Simulation summary

At the DFT (PBE) level, PtIrSi2 (P21/m) ((010) biaxial strain, ε = +2%) shows a volume of 15 Å³ per atom.
At the SCAN level, NbZrO4 (P21/m) (remark: doubtful) shows a density of states within about 0.4 eV of the Fermi level of 0.541 states/eV per atom.
According to PET-OMAD-S (machine-learned potential), MoTaN2 (P3m1) has a volume of 12 Å³ per atom.
According to DFT (PBEsol), HfSnO4 (Pmmn) (at 8 GPa) has a volume of 11 Å³ per atom.
According to PBE0@PBE, AlGa3O6 (R3) ((0001) biaxial strain, ε = +2%) has a calculated band gap of 5.0 eV. Experimentally, Al0.5Ga1.5O3 (alloy, monoclinic beta, C2/m) has a band gap of 5.15 eV (film, XPS energy loss onset).
According to PBE+D3(BJ), Sn3C2Ge (I-4m2) (-1% uniaxial strain parallel to [110]) has a calculated band gap of 0.0 eV.
At the DFT (r2SCAN) level, Ti2Ta3C5 (C2/m) shows a volume of 11 Å³ per atom.
At the DFT (LDA) level, Zr2S3Te (Pmn21) ((010) biaxial strain, ε = -1%) shows an energy relative to the unstrained cell of 2.394 meV/atom and a mean in-plane stress, positive in tension of -1.598 GPa.
At the MACE-MPA-0 (machine-learned potential) level, AgNi (P63/mmc) shows a lowest optical phonon at the zone centre (negative if imaginary) of 54.19 cm⁻¹.
According to PET-OMat-S (machine-learned potential), GaFeMo (I4mm) has a volume of 13 Å³ per atom.
According to DFT (PBEsol), TaFeLaKO6 (F-43m) has a net moment of 0.5 μB per atom.
At the PET-OMat-S (machine-learned potential) level, TiNiSi4 (R-3m) shows a volume of 15 Å³ per atom.
According to DFT (PBEsol), Al2GaAs3 (Cc) has an energy of formation of -0.4 eV per atom.
According to PET-OMat-S (machine-learned potential), Ga2FeSe4 (P-42m) (remark: not the ground state) has a volume of 25 Å³ per atom.
According to DFT (LDA), ilmenite CdSnO3 (R-3) has a calculated smallest direct gap of 1.084 eV. In the lab, it shows a band gap of 3.07 eV (ilmenite).
According to DFT (PBE), ilmenite-type lithium tantalate (under +5.4% shear between [11-20] and [0001]) has an energy relative to the unstrained cell of 1.563 meV/atom and a shear stress of 0.830 GPa.
At the LDA+U level, Ti2SrSnO6 (P4/mmm) (remark: doubtful) shows a mean electron mass of 0.63 electron masses.
According to DFT (PBEsol), Ge3Si3N8 (P-6) ((0001) biaxial strain, ε = +0.8%) has a volume of 12 Å³ per atom.
At the rev-vdW-DF2 level, InAlPSb (P3m1) (-3% biaxial strain in the (11-20) plane) shows a volume of 27 Å³ per atom.
At the PET-OMat-S (machine-learned potential) level, CuAgCl2 (P3m1) ((0001) biaxial strain, ε = +2.4%) shows an energy relative to the unstrained cell of 2.811 meV/atom and a mean in-plane stress, positive in tension of 0.821 GPa.
According to PET-OMat-S (machine-learned potential), Ir2TlPb2 (P-3m1) has an energy of formation of 0.4 eV per atom.
At the DFT (PBEsol) level, Ni5PtMn2 (Pmmm) (+1% uniaxial strain parallel to [100]) shows a density of states within about 0.2 eV of the Fermi level of 1.059 states/eV per atom, a spin polarisation near the Fermi level of 12.67 %, a largest spin moment on one atom of 3.118 μB, an energy relative to the unstrained cell of 0.556 meV/atom and a uniaxial stress, positive in tension of 1.793 GPa.
According to DFT (PBEsol), Hg2Li4SiGeO8 (Pm) has a mean electron mass of 0.34 electron masses.
At the DFT (PBEsol) level, AlCuAg2 (P4/mmm) (at p = 8 GPa) shows a lowest optical phonon at the zone centre (negative if imaginary) of 110.7 cm⁻¹.
At the PW91 level, TlBi2 (P6/mmm) shows a density of states within about 0.2 eV of the Fermi level of 0.508 states/eV per atom, a Drude plasma energy (mean over directions) of 7.254 eV, a Drude plasma energy (in the basal plane) of 6.693 eV, a Drude plasma energy (along c) of 8.262 eV, a resistivity times mean free path, ρλ (mean over directions) of 10.96 10⁻¹⁶ Ω m² and a resistivity times mean free path, ρλ (in the basal plane) of 12.77 10⁻¹⁶ Ω m².
At the RPBE level, Zr2VRu3Si3 (Amm2) (+1.8% shear strain between [100] and [010]) shows a calculated band gap of 0.0 eV.
At the DFT (PBEsol) level, InCsO2 (P63/mmc) shows a mean electron mass of 0.28 electron masses.
At the PET-OMAD-S (machine-learned potential) level, Al3As2Sb (P3m1) shows a shear modulus (Hill average) of 32.74 GPa, a Young's modulus (Hill average) of 83.22 GPa, an elastic constant C11 of 107.6 GPa, an elastic constant C12 of 38.18 GPa, an elastic constant C13 of 32.99 GPa and an elastic constant C33 of 121.4 GPa.
At the DFT (PBEsol) level, beta-gallium(III) oxide ((001) biaxial strain, ε = +4.5%) shows a longest distance from Ga to its first shell of neighbours of 2.135 Å and a strain normal to the (001) plane of -2.451 %.
At the DFT (PBEsol) level, Co3Fe (Cmmm) (+2.25% uniaxial strain parallel to [001]) shows a volume of 11 Å³ per atom.
According to DFT (PBE), KLaCrO4 (Cmmm) (no spin) has a lattice constant a of 5.342 Å, a lattice constant b of 12.88 Å, a lattice constant c of 5.323 Å, a density of 5.333 g/cm³ and a mean distance to the nearest neighbour of 2.102 Å.
At the HSE06@PBE level, BiSbTe3 (Pmc21) (+1.6% biaxial strain in the (001) plane, other dimensions held) shows a calculated band gap of 0.8 eV.